DFT results

We ran r²SCAN+SOC on ordered PbS0.4Se0.6 (No. 166) (remark: doubtful: the gap is so narrow that the bands may be crossed or inverted) and found that its calculated min. direct gap is 0.127 eV.

When zinc silicon diarsenide (ZnSiAs2) (No. 33) is calculated with r2SCAN, the volume per atom is 21.5 Å³ per atom.

We ran PBEsol on Cs2H4AsP (Imm2) and found that its mean high-frequency relative permittivity is 4.397 and its long-wavelength refractive index n_∞ averaged over polarisation directions is 2.097.

Experimentally, CaAuSb (P63/mmc) has a volume of 23.85 Å³/atom (diffraction). When CaAuSb (P63mc) is calculated with PBEsol, the volume per atom is 23.7 Å³ per atom.

When YSc2AlN4 (No. 166) ((10-10) biaxial strain, ε = +1.6%) is calculated with PBEsol, the energy relative to the unstrained structure is 7.337 meV/atom and the average in-plane normal stress (+ tensile, − compressive) is 6.364 GPa.

We ran HSE06 on CaScAs (No. 129) and found that its mean density of states in a window of roughly ±0.2 eV centred on E_F is 0.192 states/eV per atom, its isotropic shear modulus μ (Hill approximation) is 44.65 GPa, its Hill-averaged Young's modulus is 107.0 GPa, its elastic constant C11 is 109.0 GPa, its elastic constant C12 is 45.96 GPa and its elastic constant C13 is 25.92 GPa.

When Au2CdSiSe2STe (Cm) is calculated with v2-sregTM, the CBM effective mass is 0.54 m0.

When Ti3Ir2ZnGa2Al (Amm2) is calculated with SevenNet-0 (machine-learned potential), the isotropic shear modulus μ (Hill approximation) is 28.98 GPa, the Hill-averaged Young's modulus is 80.82 GPa, the Hill-averaged Poisson ratio is 0.394, the polycrystalline longitudinal sound velocity is 4.249 km/s, the S-wave velocity of the polycrystalline material is 1.776 km/s and the θ_D from elastic constants is 241.1 K.